Computed values

Q: What does LDA+U give for Ba2Mn2OSe2F2 (I4/mmm) (ferromagnetic configuration)?
A: The magnetization M is 1.11 μB/atom.

Experiment gives LaFeO3 (orthorhombic perovskite, Pnma) at ambient pressure a saturation moment per atom of 0.0088 μB (single crystal, in a saturating field, weak ferromagnetic moment of canted antiferromagnet, bulk).
Task: estimate the DFT (PBEsol) result for LaFeO3 (lanthanum orthoferrite) (R-3c) (under an applied pressure of 3 GPa).
Answer: magnetization M 0.56 μB/atom

Task: estimate the DFT (PBEsol) result for MoFeB (P-62m).
Answer: magnetization M 0.41 μB/atom

Task: estimate the DFT (PBEsol) result for Nb2TiO6 (P-3m1) (remark: doubtful).
Answer: magnetization M 0.03 μB/atom

Q: What does DFT (PBE) give for CrPd3 (R-3m) (remark: not the ground state; doubtful)?
A: The magnetization M is 0.31 μB/atom.

Task: estimate the r2SCAN meta-GGA result for RbCuFeF5 (Imma).
Answer: magnetization M 0.62 μB/atom

Q: What does r2SCAN meta-GGA give for CdFe2O4 (I41/amd) (+1.5% shear strain between [110] and [001])?
A: The magnetization M is 0.00 μB/atom.

Task: estimate the DFT (PBE) result for Hf5Ni9As7 (Amm2).
Answer: magnetization M 0.00 μB/atom

Task: estimate the DFT (PBE) result for Fe5Co4Pd (P4/mmm).
Answer: magnetization M 2.12 μB/atom

Q: What does r2SCAN meta-GGA give for NbMoCo6 (P-6m2) (remark: doubtful)?
A: The magnetization M is 0.38 μB/atom.

Task: estimate the DFT (PBEsol) result for Mn3NiCu2Al6 (P2/m) (under an applied pressure of 1.5 GPa).
Answer: magnetization M 0.52 μB/atom

Q: What does DFT (PBEsol) give for W4VN5 (I4/m)?
A: The magnetization M is 0.22 μB/atom.

Experiment gives unstrained Co2FeAl (Fm-3m) a saturation moment per atom of 1.32 μB (low temperature compared to Tc, SQUID magnetometry).
Q: What does revTPSS give for Co2FeAl (Fm-3m) (uniaxial strain ε = +1.5% along [001])?
A: The magnetization M is 1.25 μB/atom.

Task: estimate the DFT (PBEsol) result for Fe2PtNi (Pmmm) (-1.2% uniaxial strain along [010]).
Answer: magnetization M 1.59 μB/atom

Task: estimate the revPBE result for Co3Fe (Pm-3m).
Answer: magnetization M 1.89 μB/atom

Task: estimate the revPBE result for NiTiCl6 (R3) ((0001) in-plane biaxial strain of +3%, no out-of-plane cell relaxation).
Answer: magnetization M 0.25 μB/atom

When unstrained FeB (Pnma) is measured, the saturation moment per atom is 0.56 μB (extrapolated to 0 K).
Task: estimate the DFT (PBEsol) result for beta-iron monoboride (Pnma) ((001) in-plane biaxial strain of +1%).
Answer: magnetization M 0.59 μB/atom

Q: What does DFT (PBEsol) give for Mg3FeSi2O8 (Pmc21) (uniaxial strain ε = +2.25% along [010])?
A: The magnetization M is 0.29 μB/atom.

Task: estimate the PBE+U result for InFe2GaO6 (P-3m1) (ferromagnetic configuration).
Answer: magnetization M 1.00 μB/atom

Task: estimate the DFT-LDA result for WVS3Se (P3m1).
Answer: magnetization M 0.10 μB/atom

As measured, unstrained Ni3Fe (Pm-3m) has a saturation moment per atom of 1.183 μB (magnetic induction).
Task: estimate the PW91 result for Ni3Fe (R-3m) ((0001) in-plane biaxial strain of +3%, no out-of-plane cell relaxation).
Answer: magnetization M 1.15 μB/atom

Task: estimate the DFT (PBEsol) result for La2CoNbS6 (P4/mmm) (remark: doubtful).
Answer: magnetization M 0.06 μB/atom

Q: What does DFT (PBE) give for Mn2NiZn (P4/mmm)?
A: The magnetization M is 1.89 μB/atom.

Q: What does LDA+U give for CoCO3 (R-3c)?
A: The magnetization M is 0.00 μB/atom.